r2SCAN+rVV10 predicts that Tl$_{4}$SnTe$_{3}$ [R$\bar{3}$m, No. 166] has a volume of 34.3 Å³/atom. Experiment gives Tl4SnTe3 (I4/mcm) a volume of 31.84 Å³/atom (diffraction).
r2SCAN+rVV10 gives Na$_{2}$MnN$_{2}$ [P$\bar{3}$m1, No. 164] a volume of 13.7 Å³/atom.